Simulation summary

GGA-PBEsol gives Ag2B2SeTe3 in #5 a lowest ω_opt(Γ) (< 0 if imaginary) of 32.34 1/cm. r²SCAN gives Mg3HgO4 in #47 an E_form of -2.20 eV/atom. HSE gives LaSc2Ga3 in #123 (+1.6% equibiaxial strain in (001), other strain components zero) (remark: without LO-TO splitting) a highest Γ-point phonon frequency of 221 1/cm. HSE predicts that Mg4Ga4P3N in I4mm (remark: doubtful: the cell and its end members may not have kept one structure) has a mixing energy relative to MgGaN and MgGaP in the P4/nmm structure of 73.24 meV/atom. PET-OMAD-S (machine-learned potential) predicts that La2YSn in #123 has a lowest ω_opt(Γ) (< 0 if imaginary) of 61.98 1/cm. MACE-MPA-0 (machine-learned potential) predicts that TaNb2W2Mo in #65 has a lowest ω_opt(Γ) (< 0 if imaginary) of 57.74 1/cm. LDA gives full-Heusler FeCo2Ge (under uniaxial strain of +2.4% in the [110] direction) an electronic density of states near the Fermi level (within about 0.2 eV) of 1.361 states/eV per atom, a Fermi-surface average of v_F of 1.974 10⁵ m/s, a spin polarisation in the vicinity of the Fermi level of -67.00 %, a maximum site-projected spin moment of 2.536 μ_B, a strain-induced change in total energy of 1.732 meV/atom and a stress along the uniaxial loading direction (positive for tension) of 3.182 GPa. EAM (force field) gives elemental lead in #225 a volume of 30.3 Å3/atom. In experiments on it, the volume is 30.32 Å³/atom (diffraction). r2SCAN+SOC gives Ta2WNb2 in #107 an electronic density of states near the Fermi level (within about 0.2 eV) of 1.133 states/eV per atom. r²SCAN gives BaMg2N2 in #164 (pressure: 3 GPa) (remark: without LO-TO splitting) a highest Γ-point phonon frequency of 514 1/cm. r²SCAN gives zircon-type bismuth vanadium tetraoxide (under uniaxial strain of +4.5% in the [001] direction) a lowest ω_opt(Γ) (< 0 if imaginary) of 26.39 1/cm. WC gives B2 PdCu in #221 a volume of 13.1 Å3/atom. In experiments on it, the volume is 13.34 Å³/atom (diffraction).